With LAK, we obtain for rutile MgF2 (P42/mnm, No. 136) a formation energy per atom of -3.9 eV/atom. Measurements on it find a formation enthalpy of -1123.4 kJ/mol (298 K).
With PBE0, we obtain for EuF2 (Fm-3m) a formation energy per atom of -4.0 eV/atom. Experiment gives it a formation enthalpy of -1188 kJ/mol.
Calculations on rock-salt LaN (Fm-3m) with LDA yield a formation energy per atom of -1.5 eV/atom. In experiments on it, the formation enthalpy is -72 kcal/mol (NaCl type).
Calculations on beta-Ti3Au (Pm-3n, No. 223) with GGA-PBEsol yield a formation energy per atom of -0.4 eV/atom.
Calculations on AuCu3-type YPd3 with B3LYP yield a formation energy per atom of -1.1 eV/atom. When YPd3 (Pm-3m) is measured, the formation enthalpy is -316 kJ/mol (give or take 0.067, by direct synthesis calorimetry).
Calculations on orthorhombic YNiGe3 (Cmmm, No. 65) with LDA yield a formation energy per atom of -0.7 eV/atom.
With GGA-PBE, we obtain for rhombohedral TiF3 (R-3c) a formation energy per atom of -3.3 eV/atom. Experimentally, TiF3 (R-3c) has a formation enthalpy of -343.1 kcal/mol, or -3.72 eV/atom (298 K).
With RPBE, we obtain for 1:2 ordered perovskite Ba3MgNb2O9 a formation energy per atom of -2.7 eV/atom.
Calculations on 2H-WSe2 with LAK yield a formation energy per atom of -0.5 eV/atom. In experiments on WSe2 (P63/mmc), the formation enthalpy is -185.3 kJ/mol (298 K).
With r²SCAN+rVV10, we obtain for demicheleite-(Br) (BiSBr) a formation energy per atom of -0.7 eV/atom. In the lab, it shows a formation enthalpy of -168 kJ/mol (give or take 0.02, at 298 K, from decomposition pressures).
With rev-vdW-DF2, we obtain for monoclinic WO2 a formation energy per atom of -2.1 eV/atom. In experiments on it, the formation enthalpy is -589.5 kJ/mol (298.15 K).
Calculations on tetragonal TiAu2 (I4/mmm, No. 139) with SCAN yield a formation energy per atom of -0.7 eV/atom.
With PBE0, we obtain for B4C (Cm) a formation energy per atom of -0.1 eV/atom. In the lab, B4C (R-3m) shows a formation enthalpy of -0.147 eV/atom (298.15 K).
Calculations on B2 NiAl with PBE0 yield a formation energy per atom of -0.7 eV/atom. In the lab, it shows a formation enthalpy of -120 kJ/mol (thermochemical measurement).
With LDA, we obtain for Cu2MnAl Heusler alloy (Fm-3m) a formation energy per atom of 0.0 eV/atom.
With optB86b-vdW, we obtain for orthorhombic Ga2Sn2S5 (Pna21, No. 33) a formation energy per atom of -0.6 eV/atom.
Calculations on KZn4(BO3)3 (P2/c) with r²SCANh yield a formation energy per atom of -2.2 eV/atom.
With r²SCAN-L, we obtain for Cs3Cu2I5 (Pnma) a formation energy per atom of -1.1 eV/atom.
Calculations on C15 NbCo2 (Fd-3m) with PBE0 yield a formation energy per atom of 0.0 eV/atom. In the lab, NbCo2 (Fd-3m) shows a formation enthalpy of -13.7 kcal/mol, or -0.198 eV/atom (298 K).
With r²SCAN+D3, we obtain for tetragonal SrO2 (I4/mmm, No. 139) a formation energy per atom of -2.1 eV/atom. Measurements on it find a formation enthalpy of -641.42 kJ/mol, or -2.216 eV/atom (298 K).
Calculations on L12 Cu3Au (Pm-3m) with r²SCAN, corrected for spin-orbit coupling yield a formation energy per atom of -0.1 eV/atom. Experimentally, it has a formation enthalpy of -26.8 kJ/mol (L12).
Calculations on full-Heusler Ru2TiSi with revPBE+D3 yield a formation energy per atom of -1.0 eV/atom.
With PET-OMATPES (a learned potential that was trained on r²SCAN), at its own relaxed structure and not DFT's, we obtain for Heusler Co2TiSn (Fm-3m, No. 225) a formation energy per atom of -0.4 eV/atom. Experimentally, it has a formation enthalpy of -154 kJ/mol (powder, 298 K, high-temperature direct synthesis calorimetry).
Calculations on monazite-type SrCrO4 with B3LYP yield a formation energy per atom of -2.5 eV/atom. Experimentally, it has a formation enthalpy of -1435 kJ/mol (monoclinic).
Calculations on fersmite (CaNb2O6) with GGA-PBE yield a formation energy per atom of -2.9 eV/atom. In the lab, CaNb2O6 (Pbcn) shows a formation enthalpy of -2664 kJ/mol (powder, 298.15 K).
With HSE06+D3, we obtain for cubic HoPt2 (Fd-3m, No. 227) a formation energy per atom of -1.2 eV/atom.
Calculations on La2O2(SO4) (C2/c) with r²SCANh yield a formation energy per atom of -3.0 eV/atom.
Calculations on α-CaH2 with r²SCANh yield a formation energy per atom of -0.7 eV/atom. In the lab, it shows a formation enthalpy of -181.5 kJ/mol (single crystal, 298 K).
Calculations on spinel NiCr2O4 (Fd-3m, No. 227) with revPBE+D3 (remark: D3 may have made this false) yield a formation energy per atom of -1.5 eV/atom. In the lab, NiCr2O4 (Fd-3m) shows a formation enthalpy of -1375.7 kJ/mol, or -2.0369 eV/atom (cubic, 298 K).
Calculations on orthorhombic Ni3V2O8 (Cmce, No. 64) with optB88-vdW yield a formation energy per atom of -1.8 eV/atom.
With vdW-DF2, we obtain for rhombohedral CsGeCl3 (R3m) a formation energy per atom of -1.6 eV/atom.
Calculations on cubic ScNi (Pm-3m, No. 221) with r²SCAN yield a formation energy per atom of -0.5 eV/atom. When ScNi (Pm-3m) is measured, the formation enthalpy is -0.4633 eV/atom (powder, direct synthesis calorimetry).